Crystal & Space group & Case & Theory & Remark & Volume [Å³/atom] & experiment \\
\hline
GaAl2P3 & P3m1 & at 8 GPa & PET-OMat-S (machine-learned potential) & - & 19.2 & - \\
Cs$_{6}$Te$_{2}$SeS & P3 & - & GGA-PBEsol & - & 45.1 & - \\
ZrTi$_{2}$Si$_{6}$ & C222 & - & WC & - & 14.8 & - \\
RuPdO$_{2}$ & R$\bar{3}$m & - & PET-OMAD-S (machine-learned potential) & - & 11.1 & - \\
Zr$_{4}$PdAg & Cmmm & - & HISS+SOC & - & 20.7 & - \\
SrAuP & P$\bar{6}$m2 & - & r²SCAN & - & 23.2 & - \\
Ba$_{2}$SrO$_{3}$ & Cmcm & - & DFT-LDA & - & 18.2 & - \\
ZrMo$_{3}$Ge$_{2}$ & I4mm & - & PET-MAD-S 1.6 (machine-learned potential) & doubtful: it relaxed to a cell whose proportions differ from the given one's by over 8% & 16.5 & - \\
CsK$_{3}$Au$_{2}$Bi$_{2}$ & Pm & - & r²SCAN & - & 37.9 & - \\
rutile GeO$_{2}$ & P4$_{2}$/mnm & -2% uniaxial strain along [110] & r2SCAN-L & - & 9.3 & unstrained GeO2 (P42/mnm): volume 9.21 Å³/atom (diffraction) \\
In$_{2}$Al$_{2}$P$_{3}$As & P$\bar{4}$m2 & - & PET-OMAD-S (machine-learned potential) & - & 23.4 & - \\
Nb₂MoCN₂ & Amm2 & - & TM & - & 10.7 & - \\